Simulation summary

| Crystal | Space group | Case | Method | Remark | Result | measured |
|---|---|---|---|---|---|---|
| manganese silicide Mn4Si7 | P-4c2, tetragonal | -1.6% strain applied along the [001] axis | GGA-PBEsol | doubtful | effective mass of electrons 5.06 m0 | - |
| low-temperature orthorhombic La2CuO4 | - | -1.5% strain applied along the [010] axis | PBEsol+DMFT | - | largest paramagnetic-state d-shell local moment at long times 0.806 μ_B; maximum short-time (τ = 0) d-shell moment 0.923 μ_B | - |
| tungsten aluminum indium sulfide W2AlInS8 | C2/m, monoclinic | C2/m ordering, 100% unlike pairs | rMS-RPBEl | doubtful: it includes the strain energy of another functional's geometry | formation energy per atom -0.38 eV atom⁻¹ | - |
| cesium silver cadmium selenide CsAgCdSe2 | I-4m2, tetragonal | - | WC | - | theoretical direct gap Eg,dir 0.671 eV | - |
| SrAu5Zn intermetallic | I-4m2, tetragonal | - | r²SCAN | - | volume per atom 19.7 Å³ per atom | - |
| CaAlBr6 | Fm-3m | - | LDA | - | volume per atom 35.5 Å³ per atom | - |
| CBr4 | C2/c, monoclinic | at 8 GPa | LDA | - | volume per atom 20.1 Å³ per atom | - |
| palladium telluride PdTe5 | C2/m, monoclinic | - | GGA-PBEsol | - | mean first-shell distance at the Te site 2.921 angstrom | - |
| titanium niobium telluride Ti2NbTe4 | C2/m, monoclinic | (001) in-plane biaxial strain of +2.25% | HSE | - | magnetic moment per atom 0.44 μ_B/atom | - |
| K2Cu2STe | Amm2, orthorhombic | same cell size and shape as Rb2Cu2STe | PBE0 | - | theoretical direct gap Eg,dir 3.221 eV | - |
| MgBe3Ge4P8 | C2, monoclinic | -2.25% biaxial (001) strain at constant perpendicular cell length | HSE | - | theoretical direct gap Eg,dir 1.562 eV; mh* (harmonic average over directions) 0.314 m0; mean in-plane stress σ∥ (positive = tensile) -5.321 GPa | - |
| FeNiPt6 intermetallic | I4/mmm, tetragonal | - | rSCAN | - | DOS within ~0.2 eV of EF 0.621 states/eV per atom; spin polarization near the Fermi level -27.59 %; maximum local spin moment 3.422 μ_B | - |
| magnesium cadmium iodide Mg2CdI6 | C2/m, monoclinic | - | rev-vdW-DF2 | - | theoretical band gap Eg 2.31 eV | - |
| sodium iron hydride NaFeH3 | P63/mmc, hexagonal | 90° spin spiral | HSE | - | magnetic moment per atom 0.00 μ_B/atom | - |
| Ti2Sb2TeSe | Imm2, orthorhombic | - | PBEsol+DMFT | - | theoretical band gap Eg 0.00 eV | - |
| Mn5Ni intermetallic | Amm2, orthorhombic | +2% strain applied along the [010] axis | MEAM (force field) | - | volume per atom 12.3 Å³ per atom | - |
| La3LuPt4Sn2 intermetallic | Amm2, orthorhombic | - | SOGGA | doubtful: it includes the strain energy of another functional's geometry | formation energy per atom -1.05 eV atom⁻¹ | - |
| Ba2HgAsBi | Cmc21, orthorhombic | - | GGA-PBEsol | - | volume per atom 34.8 Å³ per atom | - |
| C4H4N8O2 | P21/c, monoclinic | - | r2SCAN+D3(BJ) | without LO-TO splitting | highest-frequency Γ mode without LO–TO splitting 3398 cm⁻¹ | - |
| LaCuPO | R-3m, rhombohedral | - | MACE-MPA-0 (machine-learned potential) | - | volume per atom 17.5 Å³ per atom | - |
| β-PbO | - | at 2 GPa | DD-RSH-CAM | - | theoretical direct gap Eg,dir 3.256 eV | PbO (P4/nmm) at ambient pressure: smallest direct gap 2.84 eV (300 K, optical absorption) |
| C7H7NO2S4 | P21/c, monoclinic | - | rVV10 | - | formation energy per atom -0.24 eV atom⁻¹ | - |
| Mg4S2SeTe | P3m1, trigonal | - | GGA-PBEsol | - | effective mass of electrons 0.24 m0 | - |
| Hg2Pb3S4Se | I-4m2, tetragonal | - | r²SCAN | - | formation energy per atom -0.31 eV atom⁻¹ | - |
| HfZrNbN3 | P3m1 | - | GGA-PBEsol | - | formation energy per atom -1.67 eV atom⁻¹ | - |
| Ta6Ni7 intermetallic | R-3m, rhombohedral | - | LDA | - | DOS within ~0.4 eV of EF 1.019 states/eV per atom | - |
| CaPd2SiP | I4mm | - | GGA-PBEsol | - | volume per atom 16.6 Å³ per atom | - |
| beta-InSe | - | -2% strain applied along the [0001] axis | HSE06+D3 | - | volume per atom 29.8 Å³ per atom | - |
| lithium sulfide LiS | P63/mmc, hexagonal | - | MS-PBEl | - | volume per atom 16.8 Å³ per atom | - |
| LuCuNiGe2 | I-4m2 | - | MACE-MPA-0 (machine-learned potential) | - | elastic modulus C44 53.76 GPa; Poisson's ratio (Voigt–Reuss–Hill average) 0.331; polycrystalline longitudinal elastic wave velocity vl 4.471 km s⁻¹; aggregate shear-wave velocity VS 2.246 km s⁻¹; θD from elastic constants 296.9 K | - |
| molybdenum ruthenium iridium oxide MoRuIrO6 | P-3m1, trigonal | at 4 GPa | HSE | - | maximum local spin moment 1.808 μ_B | - |
| GdZn5 intermetallic | P6/mmm, hexagonal | - | GGA-PBEsol | - | volume per atom 16.5 Å³ per atom | volume 17.63 Å³/atom (diffraction) |